ordered In0.75Ga0.25P (P-43m, No. 215), under biaxial strain of -3% in the (001) plane by PW91 -> calculated Eg (direct) 0.877 eV; vs measured: In0.75Ga0.25P (P63mc): band gap = 1.6 eV (nanostructure, 10 K, photoluminescence assigned to band-to-band emission)
Ta4Co7Cu (C2/m), -1% biaxial strain in the (100) plane by PBE -> density of electronic states g(E) within roughly 0.4 eV on either side of the Fermi level 1.344 states/eV per atom
CuBSe2 (Cm, No. 8), pressurized to 5 GPa by PBE+D3 -> calculated VBM–CBM gap 0.0 eV
half-Heusler SnPdHf by PBEsol -> Hill-averaged Poisson ratio 0.299, polycrystalline longitudinal elastic wave velocity vl 4.543 km/s, shear sound speed (polycrystalline) 2.431 km/s, elastic-constant Debye temperature TD 294.8 K
TaNb3P4 (C2), +3% biaxial strain in the (001) plane by PBEsol -> cell parameter a 4.834 angstrom, unit-cell parameter b 11.62 angstrom, cell length c 4.636 angstrom, ρ 7.443 g/cm^3, average nearest-neighbor distance 2.513 angstrom, min. Nb–1NN distance 2.513 angstrom
HfS2, atomically thin sheet by PET-MAD-S 1.6 (machine-learned potential) -> in-plane ⟨Y2D⟩ 71.79 N/m
HT-clinoenstatite MgSiO3, uniaxial strain ∥ [001]: +2% by PET-MAD-S 1.6 (machine-learned potential) -> strain energy per atom 2.531 meV per atom, uniaxial tensile stress (negative in compression) 3.836 GPa
Ga2PSb (P-4m2), +1.5% biaxial strain in the (001) plane by LAK (remark: doubtful: the result may have an error that comes from the set-up or the analysis) -> lowest q = 0 optical phonon frequency ν_opt (minus sign if imaginary) 135.3 cm^-1
CdZnS2 (Pm) by TPSS -> calculated VBM–CBM gap 1.6 eV
MoNbS4 (P-6m2, No. 187) by LDA (remark: doubtful: it includes the strain energy of another functional's geometry) -> formation enthalpy -1.2 eV atom⁻¹
Al2LuLaO6 (I-42m, No. 121) by PBEsol -> ρ 7.459 g/cm^3, average nearest-neighbor distance 1.987 angstrom, cell parameter a 5.242 angstrom, cell length c 7.516 angstrom
BiSbSe2Te, atomically thin sheet by HSE06@PBE -> electron affinity 4.4 eV